First-principles data

| formula | symmetry | system | observed | method | remark | result |
|---|---|---|---|---|---|---|
| Pb5SSe4 | R3m | on the lattice of Hg5SSe4 | - | PET-OMat-S (machine-learned potential) | without LO-TO splitting | highest-frequency Γ mode without LO–TO splitting 232 cm^-1 |
| Ta$_{2}$Cu$_{2}$Si$_{2}$AsP | #99 | - | - | r2SCAN-L | - | electronic DOS in a window of about ±0.2 eV centered on the Fermi energy 0.381 states/eV per atom |
| In$_{2}$GaAl$_{2}$P$_{5}$ | #119 | - | - | DFT-PBEsol | - | compression modulus 78 GPa |
| CoNiZn$_{2}$ | #123 | - | - | DFT-PBEsol | - | longitudinal acoustic velocity (polycrystalline average) 5.160 km s⁻¹; transverse acoustic velocity v$_{T}$ in polycrystalline form 2.476 km s⁻¹; Debye temperature from elastic constants 367.3 K |
| Mg2ZnO3 | P4/nmm | +3% uniaxial strain along [100] | - | ωB97X | - | calculated energy band gap 9.16 eV |
| Co$_{2}$AgAl | #156 | - | - | SevenNet-l3i5 (machine-learned potential) | - | compression modulus 179 GPa |
| Mg$_{2}$SSe | #115 | -2.4% uniaxial strain along [001] | - | DFT-HSE06 | - | calculated energy band gap 3.90 eV |
| In$_{4}$AlP$_{5}$ | #119 | - | Al0.2In0.8P (P63mc): band gap 1.8 eV (nanostructure, 300 K, broad cathodoluminescence peak assigned to the shell) | TASK | - | calculated direct band gap 2.165 eV |